Simulation summary

formula	symmetry	case	observed	functional	remark	result
HfSnO	P3m1	-	-	vdW-DF3-opt2	-	density of states within about 0.2 eV of the Fermi energy 0.290 states/eV per atom; mean Fermi velocity ⟨vF⟩ 7.099 10⁵ m/s
MgScZr	P3m1, no. 156	-	-	PET-MAD-S 1.6 (machine-learned potential)	-	isotropic shear modulus μ (Hill approximation) 21.03 GPa; Young's modulus (Voigt–Reuss–Hill average) 55.55 GPa; elastic constant C11 93.98 GPa; elastic constant C12 35.94 GPa; elastic constant C13 24.77 GPa; elastic constant C33 105.9 GPa
ordered Cs0.5Rb0.5HCl2	I422, no. 97	-	-	PBEsol	-	effective mass of electrons 0.42 m_e
NaLiCdO2	P3m1, no. 156	-	-	PBEsol	-	V/N 12.4 Å3/atom
ordered Cs0.2K0.8H	C2/m, no. 12	-0.5% (001) biaxial strain	-	HSE06	-	calculated smallest direct gap 3.990 eV
Hf2TaNbS4Se4	C2/m	-	-	rVV10	without LO-TO splitting	highest-frequency Γ mode without LO–TO splitting 316 1/cm
Nb3Ru	Pm-3n, no. 223	-	-	PET-OMAD-S (machine-learned potential)	-	structural energy difference relative to the P4/mmm form -3.89 meV atom⁻¹
KLiTl2O2	Cm	-	-	HSE06	-	transverse sound velocity vt of the polycrystalline aggregate 1.366 km s⁻¹; Debye temperature from elastic constants 161.7 K
CsKSn2O3	C2	-	-	PBEsol	-	calculated energy gap 1.29 eV
CaSe3	Pc	-	-	r2SCAN	without LO-TO splitting	highest-frequency Γ mode without LO–TO splitting 258 1/cm
wurtzite indium monoantimonide	-	sheared by +3.6% between the [1-100] and [0001] axes	unstrained InSb (ZnS type, F-43m): band gap 0.17 eV (298 K)	M06-2X	-	calculated energy gap 2.70 eV
IrGa	P6_3/mmc, no. 194	-	-	r2SCAN	-	average nearest-neighbor distance ⟨dNN⟩ 2.515 Å; a-axis length 3.543 Å; length of lattice vector c 5.856 Å; Ga-site bond length averaged over the 6 nearest neighbours 2.515 Å
zinc-blende CdTe	F-43m	-2% biaxial strain in the (110) plane	unstrained CdTe (F-43m): thermal conductivity 7.5 W/(m K) (300 K)	PET-OMAD-S+D3(BJ) (machine-learned potential)	-	κl,avg (300 K) 4.248 W/(m·K); average lattice thermal conductivity of the isotopically pure crystal at 300 K 4.321 W/(m·K)
ordered Mg0.5Zn0.5O	P4/mmm, no. 123	superlattice period 1 + 1	-	PBEsol	doubtful: two programs disagree under PBEsol	lattice thermal conductivity in the c direction at 300 K 17.76 W/(m·K)
ZrRhBi	F-43m	-	-	BLYP	-	directional harmonic mean hole mass ⟨1/mh*⟩⁻¹ 0.296 m_e; isotropic shear modulus μ (Hill approximation) 44.40 GPa; Young's modulus (Voigt–Reuss–Hill average) 117.5 GPa; elastic constant C11 171.1 GPa; elastic constant C12 79.85 GPa
CaTlO6Br	P312	-	-	MACE-MPA-0 (machine-learned potential)	-	elastic constant C44 16.07 GPa; Poisson's ratio (Voigt–Reuss–Hill average) 0.327; longitudinal acoustic velocity (polycrystalline average) 4.008 km s⁻¹; transverse sound velocity vt of the polycrystalline aggregate 2.032 km s⁻¹; Debye temperature from elastic constants 280.1 K